DFT results

SnAuNiPd in I-4m2 by revTPSS (remark: doubtful: it includes the strain energy of another functional's geometry) → ΔEf -0.30 eV atom⁻¹
Cs2PbH4 in I4/mmm by HSE06 hybrid DFT → ΔEf 0.02 eV atom⁻¹
CsLiTe in P4/nmm by PBEsol+D3(BJ) → ΔEf -1.22 eV atom⁻¹
PbSr2O4 in P2_1/m by r²SCAN+rVV10 → ΔEf -2.11 eV atom⁻¹; vs experiment: PbSr2O4 (Pbam): formation enthalpy = -1565 kJ/mol (powder, 298.15 K, isoperibol solution calorimetry in 6M HCl)
GaAg2NaCl6 in R3 by HSE06 hybrid DFT → ΔEf -1.09 eV atom⁻¹
ZnSnBaSb2 in Cmc2_1 by r²SCAN+SOC (remark: doubtful: it includes the strain energy of another functional's geometry) → ΔEf -0.53 eV atom⁻¹
Sn3Bi2P6 in R3m by HSE06 hybrid DFT → ΔEf 0.13 eV atom⁻¹
YAgNiB2C in I-4m2 by DFT (PBEsol) → ΔEf -0.26 eV atom⁻¹